First-principles data

| Compound | Space group | Case | Theory | Computed direct gap E_g,dir [eV] | lab value |
|---|---|---|---|---|---|
| InSb (indium antimonide) | - | (110) film, ≈12-Å-thick layer | HSE06@PBE | 0.899 | - |
| CdZnSeTe | R3m | - | DFT-LDA | 0.384 | - |
| Na2Be2O3 | P21/c | (001) facet, 4.9 Å thick film | DFT (r2SCAN) | 3.672 | - |
| ordered AlAs0.8Sb0.2 | R3m | - | DFT (PBEsol) | 0.709 | - |
| zinc-blende SnC | F-43m | (110) surface, 5.3 Å film, hydrogen-capped | HSE06@PBE | 3.328 | - |
| Ge2BiSbTe5 | Cm | (010) facet, 6.1 Å thick film | DFT (r2SCAN) | 1.049 | - |
| NaBiS2 (sodium bismuth sulfide) | R-3m | (11-20) facet, 8.1 Å thick film | DFT (PBEsol) | 1.958 | NaBiS2 (alloy, Fm-3m): band gap = 1.4 eV (nanostructure, optical absorption) |
| Ge2SSe | P21/m | sheet, 3 layers | GLLB-SC | 2.005 | bulk Ge2SSe (alloy, Pnma): smallest direct gap = 1.38 eV (polarised absorption and photoreflectance) |